First-principles data

Task: estimate the SevenNet-l3i5 (machine-learned potential) result for Mg4Co2NiZn (space group R-3m, No. 166).
Answer: elastic constant C44 20.75 GPa, Poisson's ratio (Hill average) 0.374, longitudinal speed of sound in a polycrystal 4.639 km/s, transverse speed of sound in a polycrystal 2.082 km/s and elastic Debye temperature 283.8 K

Task: estimate the PET-OMAD-S (machine-learned potential) result for K2CuAuI6 (space group I4/mmm, No. 139) (remark: without LO-TO splitting).
Answer: top optical phonon 258 cm-1

Task: estimate the PET-MAD-S 1.6 (machine-learned potential) result for V2MoO8 (space group Cmm2, No. 35).
Answer: volume 13.3 Å³/atom
Experiment gives it a volume of 13.18 Å³/atom (diffraction).

Task: estimate the revTPSS result for Pd3InSn2 (space group P63/mmc).
Answer: density of states within about 0.4 eV of the Fermi level 0.513 states/eV per atom

Task: estimate the SG4 result for UWN4 (space group P4/mmm, No. 123) (+1.5% biaxial strain in the (001) plane).
Answer: volume 10.9 Å³/atom

Task: estimate the DFT-PBEsol result for UCoGa5 (space group P4/mmm, No. 123) (+3% uniaxial strain along [001]).
Answer: volume 16.7 Å³/atom
Measurements on unstrained UCoGa5 (P4/mmm) find a volume of 17.24 Å³/atom (diffraction).

Task: estimate the DFT (r2SCAN) result for La3Cu2Zn4 (space group C2/m, No. 12).
Answer: density of states within about 0.2 eV of the Fermi level 0.807 states/eV per atom

Q: What does DFT (r2SCAN) give for η-Mn3N2 (space group I4/mmm) (spins alternating (110) planes)?
A: The net moment is 0.00 μB/atom.

Task: estimate the DFT (r2SCAN) result for As2TeO6 (space group Aea2, No. 41).
Answer: onset of strong absorption (10 per μm) 3.618 eV, reflectance at 589 nm 13.41 %, refractive index at 589 nm 2.152, extinction coefficient at 589 nm 0.078, refractive index at 193 nm 2.132 and extinction coefficient at 193 nm 0.848

Q: What does DFT-PBEsol give for K2TiBr6 (potassium hexabromotitanate) (space group I4/m, No. 87)?
A: The shear modulus (Hill average) is 4.98 GPa, the Young's modulus (Hill average) is 13.29 GPa, the elastic constant C11 is 23.44 GPa, the elastic constant C12 is 5.06 GPa and the elastic constant C13 is 11.04 GPa.

Task: estimate the DFT-PBEsol result for MnCo2InN (space group P4/mmm, No. 123) (+1.6% uniaxial strain along [001], other dimensions held).
Answer: density of states within about 0.2 eV of the Fermi level 0.938 states/eV per atom, spin polarisation near the Fermi level -17.98 %, largest spin moment on one atom 2.452 μB, magnetocrystalline anisotropy (positive for an easy axis) -0.102 meV/atom, magnetocrystalline anisotropy per volume (positive for an easy axis) -1.434 MJ/m³ and orbital moment of the most magnetic element 0.018 μB

Q: What does HSE06+D3(BJ) give for HfVSn2S8 (space group P3m1, No. 156) (spins alternating (10-10) planes)?
A: The net moment is 0.00 μB/atom.

Q: What does DFT-PBEsol give for MoC (space group P63/mmc)?
A: The volume is 11.7 Å³/atom.

Q: What does DFT-PBEsol give for CdHgZnSe3 (space group P3m1, No. 156) (on the lattice of CdHgZnS3)?
A: The mean distance to the nearest neighbour is 2.431 Å and the mean distance from the Se site to its 4 nearest neighbours is 2.472 Å.

Q: What does DFT (LDA) give for Ga2F3 (space group C2/m, No. 12) (at 8 GPa) (remark: doubtful)?
A: The hole mass (harmonic mean over directions) is 1.855 m_e.

Task: estimate the MS0 result for Ga2Au2Sn (space group P3m1, No. 156).
Answer: volume 20.7 Å³/atom